Calculated properties

compound, space group, system, functional, V/N [Å^3/atom], experiment
3R-TaS2, -, started as R3m (form 1), PBE+D3(BJ), 18.7, TaS2 (Fmm2): volume 35.06 Å³/atom (diffraction)
InGa3S4, P3m1, -, r2SCAN+D3(BJ), 22.6, -
zinc-blende GaAs, F-43m, -, PBEsol, 22.7, volume 22.59 Å³/atom (diffraction)
HfSnO4, "Cmmm, No. 65", +1% uniaxial strain along [100], rev-vdW-DF2, 12.7, -
Hg2SeTe, P3m1, +2.4% uniaxial strain along [11-20], LDA, 31.2, -
ordered PbTe0.5Se0.5, "Pmc21, No. 26", -, rVV10, 33.6, -
ordered PbGe0.5Si0.5O4, "P3m1, No. 156", -, PBEsol, 24.6, -
ordered Ge0.2Si0.8C, "R3m, No. 160", -1.5% biaxial strain in the (0001) plane, GFN1-xTB (tight binding), 11.2, -
LuBiAl2O6, "Fm-3m, No. 225", at 9 GPa, PBE, 10.1, -
Ba3B2As4, P212121, at 6 GPa, PET-OMat-S (machine-learned potential), 27.3, -
zinc-blende BP, "F-43m, No. 216", -, GFN1-xTB (tight binding), 12.0, volume 11.77 Å³/atom (diffraction)
AuAlCr4S8, "F-43m, No. 216", -, PBE, 18.3, -
Sr2MnReSb4, "I-4m2, No. 119", -, PBE, 26.9, -
Ti2RuNiSi2, "R-3m, No. 166", -, LDA, 14.8, -
Na3VAs2Cl2, Fmm2, at 0.5 GPa, AM05, 24.0, -
delafossite CuInO2, R-3m, -2% biaxial strain in the (0001) plane, PET-OMat-S (machine-learned potential), 13.9, unstrained CuInO2 (R-3m): volume 13.60 Å³/atom (diffraction)